Crystal & Space group & System & Theory & Remark & Calculated band gap [eV] & lab value \\
\hline
PbSnSe$_{2}$ & P4/nmm & - & PBE0@PBE & doubtful: the step to a band edge, which was taken from another method's bands, may not hold here & 0.49 & - \\
BN (boron nitride) & P$\bar{6}$m2 & - & HSE06@PBE & - & 5.63 & optical gap 6.04 eV (deep-UV cryogenic micro-photoluminescence of the exciton) \\
TiIrO$_{4}$ & Cmmm & - & DFT (PBEsol) & - & 0.00 & - \\
Mg3ZnSnSiO8 & R3m & - & HSE06 hybrid DFT & - & 4.19 & - \\
InAlO$_{3}$ & R3m & (11$\bar{2}$0)-oriented surface, 8.1 Å film & HSE06@PBE & - & 3.15 & - \\
tetragonal perovskite strontium hafnate & - & - & PBE0@PBE & - & 6.66 & SrHfO3 (cubic perovskite, Pm-3m): band gap 6.1 eV \\
cubic SrF2 & Fm-3m & (110) surface, 16.3 Å film & HSE06@PBE & - & 7.45 & - \\
ferroelectric lithium tantalate & R3c & - & DFT (PBE) & - & 3.83 & optical gap 4.64 eV (single crystal, optical absorption) \\
CuPt-type In$_{0.5}$Al$_{0.5}$P & - & (11$\bar{2}$0)-oriented surface, 12.1 Å film & DFT (PBE) & - & 1.34 & In0.5Al0.5P (alloy, F-43m): smallest direct gap 2.69 eV (film, 5 K) \\
MgCd4ZnO6 & Cm & - & r2SCAN+D3(BJ) & - & 0.47 & - \\
In$_{2}$GaAlN$_{4}$ & P3m1 & (11$\bar{2}$0)-oriented surface, 8.4 Å film & DFT (PBE) & - & 0.79 & - \\
ZrSiC2 & P63mc & - & PBE0@PBE & - & 2.22 & - \\